Computed values

Within r2SCAN+rVV10, monoclinic Ga₂Se₃ is found to have a rigidity modulus of 25 GPa and an E of 61 GPa. Experimentally, Ga2Se3 (F-43m) has a Young's modulus of 60.5 GPa (Berkovich nanoindentation).
LiCaSn (P6₃/mmc, #194) was studied in PBEsol, where its rigidity modulus equals 27 GPa and its E equals 64 GPa.
Li₂Pd₂H₃ (P4/mmm, #123) was studied in r²SCAN, where its rigidity modulus equals 43 GPa and its E equals 111 GPa.
LiYB₄ (Cmmm, #65) was studied in r²SCAN, where its rigidity modulus equals 111 GPa and its E equals 267 GPa.
Within r2SCAN+U, NiPtO₃ (R3c, #161) is found to have a rigidity modulus of 97 GPa and an E of 254 GPa.
ordered Hf₀.₅Zr₀.₅O₂ (P1̄, #2) was studied in r²SCAN, where its rigidity modulus equals 98 GPa and its E equals 251 GPa.
CuTaO3 (C2/m) was studied in r2SCAN+U, where its rigidity modulus equals 31 GPa and its E equals 80 GPa.
Within r²SCAN, TiMo2C2 (P-3m1) is found to have a rigidity modulus of 139 GPa and an E of 359 GPa.
Cs₂TeO₃ (P3̄, #147) was studied in r²SCAN, where its rigidity modulus equals 8 GPa and its E equals 21 GPa.
Zn₄SiO₆ (P2₁, #4) was studied in r²SCAN, where its rigidity modulus equals 38 GPa and its E equals 102 GPa.
Within r²SCAN, ordered AuIn₀.₅Ga₀.₅Te₂ (Pccm, #49) is found to have a rigidity modulus of 11 GPa and an E of 27 GPa.
Within r²SCAN, SrZnO₂ (Pnma, #62) is found to have a rigidity modulus of 55 GPa and an E of 139 GPa.
Within r²SCAN, CoSbTe (P2₁3, #198) is found to have a rigidity modulus of 79 GPa and an E of 188 GPa.
HfNb₄C₄N (I4/mmm, #139) was studied in r²SCAN, where its rigidity modulus equals 198 GPa and its E equals 486 GPa.
CaYAlGe₂ (Pnma, #62) was studied in PBEsol, where its rigidity modulus equals 54 GPa and its E equals 130 GPa.
Within r²SCAN, VMn₇Co₄Zn₂Ga₂ (P4̄2m, #111) is found to have a rigidity modulus of 72 GPa and an E of 177 GPa.
BiVO4 (P21/c) was studied in r²SCAN, where its rigidity modulus equals 40 GPa and its E equals 98 GPa.
Within r²SCAN, InPb (P6₃/mmc, #194) is found to have a rigidity modulus of 6 GPa and an E of 16 GPa.
Within r²SCAN, gahnite (ZnAl₂O₄) is found to have a rigidity modulus of 110 GPa and an E of 282 GPa. As measured, it has a shear modulus of 95.1 GPa (gahnite, Voigt-Reuss-Hill average, Brillouin scattering) and a Young's modulus of 242 GPa (spinel, ceramic, fully dense).
CrF₂ (P4₂/mnm, #136) was studied in r²SCAN, where its rigidity modulus equals 15 GPa and its E equals 40 GPa.
Within r²SCAN, Os₅Al₃ (P4/mmm, #123) is found to have a rigidity modulus of 157 GPa and an E of 399 GPa.
Within r2SCAN+U, AlVWO₆ (Cmmm, #65) is found to have a rigidity modulus of 117 GPa and an E of 300 GPa.
Ir₂Pt₄InSn (P4/mmm, #123) was studied in r²SCAN, where its rigidity modulus equals 101 GPa and its E equals 267 GPa.
Li₂PtO₃ (Fddd, #70) was studied in r²SCAN, where its rigidity modulus equals 58 GPa and its E equals 149 GPa.